Calculated properties

As measured, YS (Fm-3m) has a volume of 20.65 Å³/atom (diffraction). With PBE, we obtain for rock-salt yttrium monosulfide a volume of 21.1 Å³/atom.
With MACE-MPA-0 (machine-learned potential), we obtain for AlGa4BN6 (space group P3m1) a lowest optical phonon at the zone centre (negative if imaginary) of -58.20 cm⁻¹.
With PBEsol, we obtain for rhombohedral bismuth ferrite (ε$_{biax}$ = +2.4% in the (0001) plane) (remark: doubtful) an energy relative to the unstrained cell of 12.43 meV/atom.
With PBE, we obtain for rhombohedral NaH$_{6}$SeO$_{6}$F (space group R3, No. 146) an energy of formation of -1.07 eV/atom.